Simulation summary

B1WC run on chalcopyrite AgGaTe2 finished: calculated E_gap = 1.24 eV [measured: band gap = 1.32 eV]
r²SCAN+D3(BJ) run on RbCsMgBr4 (I4mm) (remark: doubtful) finished: orientationally averaged effective hole mass (harmonic average) = 2.349 mₑ
DFT (PBEsol) run on MgCd4S2Se3 (R3m), under uniaxial strain of -3% in the [0001] direction finished: atomic volume = 26.0 Å³ per atom
PET-OMat-S (machine-learned potential) run on Ga7NP3As3 (R3m) (remark: without LO-TO splitting) finished: highest Γ-point phonon frequency = 548 cm-1
DFT (PBEsol) run on InGaAl4P2As4 (Cm), biaxial ε∥ = +1%, (100) plane finished: elastic strain energy = 2.215 meV per atom, ⟨σ∥⟩ (tension positive) = 1.540 GPa
HSE06 hybrid DFT run on Nb2MoPd (P4/mmm) finished: wavenumber of the lowest-lying optical phonon at the Brillouin zone centre (negative if imaginary) = 130.4 cm-1
HSE03+SOC run on Ba4PC (P2/m) finished: average DOS within approximately ±0.2 eV of the Fermi level = 0.559 states/eV per atom
DFT (PBEsol) run on AuAsO4 (C2/c) (remark: doubtful: it relaxed to a cell whose proportions differ from the given one's by over 8%) finished: static k value = 6.2
r2SCAN meta-GGA run on SnGeSi4 (Imm2), at 1 GPa finished: distance from Si to its farthest first-shell neighbor = 2.545 Å, ΔV/V = -1.205 %
HSEsol run on CdHgSn2Se2 (Pm) finished: calculated E_gap = 0.00 eV
HSE06+D3(BJ) run on InSbSeTe2 (C2/m), +2% uniaxial strain along [010] finished: atomic volume = 28.5 Å³ per atom
vdW-DF2 run on PbSnSeS (Pmm2) finished: atomic volume = 31.0 Å³ per atom